Calculated properties

- hexagonal ZrAl₂ (#191), -1.5% uniaxial strain along [1-100]: vdW-DF3-opt2 atomic volume 17.7 Å³ per atom
- Cu3GeN (Pm-3m): r²SCAN atomic volume 12.4 Å³ per atom
- Cu3Ni3Sn2 (Fmmm), -1.5% biaxial strain in the (100) plane: HISS+SOC atomic volume 13.1 Å³ per atom
- trigonal TiTaWRu₃ (#156): HSE06 atomic volume 14.9 Å³ per atom
- orthorhombic V₂MoO₈ (#35): MACE-MPA-0 (machine-learned potential) atomic volume 14.1 Å³ per atom; vs experiment: volume = 13.18 Å³/atom (diffraction)
- rhombohedral RbLaSTe (#160): GGA-PBEsol atomic volume 34.2 Å³ per atom
- rhombohedral KNa₂Hg₃SbP (#160): r²SCAN atomic volume 30.6 Å³ per atom
- Si3Ge2Sn (I-4m2), -1.2% uniaxial strain along [001]: r2SCAN+rVV10 atomic volume 22.8 Å³ per atom